First-principles data

PET-OMat-S (machine-learned potential) predicts that Zn6B2C3O3 in Pmm2 (at 12 GPa) (remark: doubtful: it relaxed to a cell whose proportions differ from the given one's by over 8%) has a volume of 9.8 Å³ per atom.
GGA-PBE gives tetragonal BST50 in #123 a computed energy band gap of 1.86 eV. Measurements on Ba0.5Sr0.5TiO3 (alloy, Pm-3m) find an optical gap of 3.96 eV (film).
RPBE gives beta-silicon nitride (+4.5% [0001]/[11-20] shear strain) a computed min. direct gap of 4.336 eV. In experiments on unstrained Si3N4 (γ, spinel, Fd-3m), the band gap is 5.05 eV (direct).
r2SCAN+D3(BJ)-ATM gives monoclinic ScYSi2O7 in #5 an average electron effective mass of 1.92 m_e.
GGA-PBE gives cubic BiAg3 in #221 a computed energy band gap of 0.00 eV.
LDA gives TiS2 in P-3m1 (-1.5% biaxial strain in the (0001) plane) a volume of 16.9 Å³ per atom. Measurements on unstrained TiS2 (P-3m1) find a volume of 19.14 Å³/atom (diffraction).
GGA-PBEsol predicts that orthorhombic Al2YLuO6 in #44 (at the lattice parameters of LaYAl2O6) has a computed min. direct gap of 4.298 eV.
GGA-PBEsol predicts that HgZnSTe in P3m1 (-0.75% biaxial strain in the (0001) plane) has a computed energy band gap of 0.00 eV.
SevenNet-0 (machine-learned potential) gives orthorhombic ordered W0.5Mo0.5 in #67 ((001) in-plane biaxial strain of -0.8%) a total energy per atom referenced to zero strain of 1.325 meV atom⁻¹ and a mean in-plane stress σ_∥ (positive = tensile) of -1.748 GPa.
optB88-vdW gives LuAgF4 in R-3m an average electron effective mass of 0.57 m_e.
PBE+D3(BJ) gives 1T-platinum diselenide in #164 ((0001) in-plane biaxial strain of -3%) (remark: without LO-TO splitting) a highest phonon wavenumber at q = 0 (without LO–TO splitting) of 223 cm^-1.
optB88-vdW predicts that trigonal Zr2S2SeTe in #156 has a volume of 25.5 Å³ per atom.